Simulation summary

crystal, symmetry, case, method, remark, result, experiment
monoclinic Be3ZnSe3Te, Pm, -, evGW0@r2SCAN, -, calculated bandgap energy 2.80 eV, -
tetragonal ordered PtAl0.5Ga0.5, P4/mmm, -, r²SCAN, doubtful: the cell and its end members may not have kept one structure, PtAl–PtGa mixing energy (Pm-3m endmembers as reference) 10.55 meV/atom, -
rhombohedral PbZn3Se4, R3m, -, HSE, -, calculated bandgap energy 1.41 eV, -
orthorhombic Ga6PAs5, C222, on the lattice of Al6PAs5, GGA-PBEsol, -, calculated bandgap energy 0.56 eV, -
monoclinic Ca4Ir3RhAg2, Cm, -, GGA-PBEsol, -, DOS within ~0.4 eV of EF 0.617 states/eV per atom; G_Hill 36.06 GPa; polycrystalline Young's modulus (Hill) 96.04 GPa; maximum zone-centre phonon frequency ω_max of the modelled cell 237.4 1/cm; Ca2Rh2Ag–Ca2Ir2Ag mixing energy (Immm endmembers as reference) 6.779 meV/atom; Poisson's ratio (Voigt–Reuss–Hill average) 0.332, -
monoclinic MgCdZnS3, Cm, -, r²SCAN, -, calculated bandgap energy 2.56 eV, -
cubic Rh3Pt, Pm-3m, -, HSE, doubtful: it includes the strain energy of another functional's geometry, formation energy per atom -0.01 eV atom⁻¹, -
rhombohedral Hf2ZnN, R-3m, -, GGA-PBEsol, -, formation energy per atom -1.04 eV atom⁻¹, -
cubic Sr2IrNiO6, Fm-3m, -, GGA-PBEsol, -, mean atomic volume 11.8 Å^3/atom, -
tetragonal AgCu2AsSe4, I-42m, -, GGA-PBEsol, -, mean atomic volume 22.2 Å^3/atom, -
trigonal Pb2SrS3, P-3m1, -, GGA-PBEsol, -, formation energy per atom -1.10 eV atom⁻¹, -
triclinic ordered LiIn0.5Al0.5Se0.5S1.5, P1, -, r²SCAN, -, lattice constant a 5.683 Å; unit-cell parameter b 5.741 Å; c-axis lattice parameter 6.728 Å; calculated density 3.109 g/cm³; mean NN distance 2.349 Å, -
orthorhombic NiAg5, Cmmm, "+1.5% biaxial strain in the (001) plane, other dimensions held", MACE-MPA-0 (machine-learned potential), without LO-TO splitting, highest phonon wavenumber at q = 0 (without LO–TO splitting) 150 1/cm, -
rhombohedral ordered In0.6Al0.4N, R3m, -, GGA-PBEsol, -, softest optical mode frequency at q = 0 (negative if unstable) 56.09 1/cm; mean κ_lat (T = 300 K) 46.71 W/(m K); phonon thermal conductivity κph in the plane normal to c at 300 K 59.19 W/(m K); orientation-averaged phonon thermal conductivity at 300 K for isotopically pure material 46.99 W/(m K), -
rhombohedral Tl3AsSe3, R3m, at 1.5 GPa, PET-MAD-S 1.6 (machine-learned potential), -, mean atomic volume 28.3 Å^3/atom, Tl3AsSe3 (R3m) at ambient pressure: volume 28.50 Å³/atom (diffraction)
tetragonal ordered Mg0.5Cd0.25Zn0.25Te, P-4m2, -, WC, -, formation energy per atom -0.55 eV atom⁻¹, -
monoclinic RbLiZnS2, C2/c, +3% biaxial strain in the (100) plane, PET-MAD-S 1.6 (machine-learned potential), -, mean atomic volume 23.0 Å^3/atom, -
Mg5S4Te, I-4m2, +0.75% biaxial strain in the (001) plane, LDA, -, calculated bandgap energy 1.55 eV, -
hexagonal SrIrZn, P-6m2, -, r²SCAN, -, formation energy per atom -0.27 eV atom⁻¹, -
trigonal PtAl5, P-3m1, -, LDA, -, mean atomic volume 15.4 Å^3/atom, -
rhombohedral BaNi2Cd, R-3m, -, GGA-PBEsol, without LO-TO splitting, highest phonon wavenumber at q = 0 (without LO–TO splitting) 231 1/cm, -
HfNi5, F-43m, -, SevenNet-0 (machine-learned potential), -, mean atomic volume 12.3 Å^3/atom, -
trigonal TlGeP, P3m1, -, LDA, -, formation energy per atom 0.13 eV atom⁻¹, -
trigonal Li2SrPbP2, P-3m1, -, HSE, -, formation energy per atom -0.67 eV atom⁻¹, -
monoclinic PbCd3S4, Cm, +2% biaxial strain in the (100) plane, r²SCAN, -, strain energy 4.661 meV/atom; direction-averaged in-plane stress σip (positive for tension) 1.381 GPa, -
trigonal AuPd2Sn, P3m1, -, PET-OMat-S (machine-learned potential), without LO-TO splitting, highest phonon wavenumber at q = 0 (without LO–TO splitting) 191 1/cm, -
calcite CaCO3, R-3c, -, GGA-PBEsol, -, mean atomic volume 12.2 Å^3/atom, "volume 12.23 Å³/atom (298 K, diffraction)"
Mg3Nb2, R-3m, -, r²SCAN, -, DOS within ~0.2 eV of EF 0.729 states/eV per atom, -
cubic RuPt3, Pm-3m, -, GGA-PBEsol, -, mean atomic volume 14.6 Å^3/atom, -
orthorhombic Ca2ThTeS3, Amm2, -, r²SCAN, -, formation energy per atom -2.17 eV atom⁻¹, -
orthorhombic La2IrPd, Amm2, -, PET-OMat-S (machine-learned potential), -, mean atomic volume 24.9 Å^3/atom, -
V6ZnAu, Pm-3, -, HSE, -, DOS within ~0.2 eV of EF 0.489 states/eV per atom; spin polarization near the Fermi level 27.72 %; largest single-site spin moment (m_max) 0.698 μB, -